First-principles data

HfSnS3Se [No. 156] (ε_[1-100] = -1.2%, uniaxial) was studied in optB88-vdW, where its hole mass (harmonic mean over directions) equals 0.310 m_e.
Within PBEsol, perovskite NaZnF3 (biaxially strained by +3% in the (001) plane, cell otherwise fixed) (remark: doubtful) is found to have a hole mass (harmonic mean over directions) of 1.595 m_e.
Rh2CoPtAl4 [P4/mmm] was studied in WC, where its calculated band gap equals 0.00 eV.
Within PBE+D3(BJ), BiSbSe3 [No. 8] is found to have a volume of 26.8 Å³ per atom.
Within PBE, Be12Ti [I4/mmm] is found to have an energy of formation of -0.17 eV per atom.
When NiAl (Pm-3m) at ambient pressure is measured, the volume is 11.96 Å³/atom (diffraction). Within LDA, B2 NiAl (at 1.5 GPa) is found to have a volume of 11.3 Å³ per atom.
A 2D slab of SnO2 (at the lattice parameters of PtO2) was studied in r2SCAN+rVV10, where its calculated smallest direct gap equals 4.386 eV.
Within LDA, GeSiC2 [No. 187] is found to have a calculated band gap of 0.49 eV.
PbSi4CGe4 [No. 160] (at 4 GPa) was studied in rev-vdW-DF2, where its lattice constant a equals 3.488 Å, its lattice constant c equals 55.81 Å, its density equals 5.269 g/cm³, its mean distance to the nearest neighbour equals 2.279 Å, its shortest distance from Pb to its first shell of neighbours equals 2.476 Å and its longest distance from Pb to its first shell of neighbours equals 2.476 Å.
Within PBE, La2LuAlO6 [No. 6] is found to have a calculated smallest direct gap of 3.499 eV.
In the lab, K4HgP2 (R-3m) shows a volume of 35.78 Å³/atom (diffraction). Within LDA, K4HgP2 [No. 166] is found to have a volume of 33.0 Å³ per atom.
In2SeS [R3m] (+2.25% shear strain between [1-100] and [0001]) was studied in PBE+D3(BJ) (remark: without LO-TO splitting), where its top optical phonon equals 261 cm⁻¹.
Within r2SCAN, Ga4C [No. 166] (-1% (0001) biaxial strain) is found to have a density of states within about 0.4 eV of the Fermi level of 0.191 states/eV per atom, an energy relative to the unstrained cell of 1.586 meV/atom and a mean in-plane stress, positive in tension of -1.371 GPa.
CsMgF3 [Pm-3m] was studied in GW (G0W0@PBE), where its calculated band gap equals 10.50 eV.
A 2D slab of GeSe (biaxially strained in plane by +1.5%) was studied in HSE06, where its electron affinity equals 3.37 eV.
CaPbTi2O5S [Amm2] was studied in r2SCAN+rVV10, where its calculated smallest direct gap equals 2.139 eV.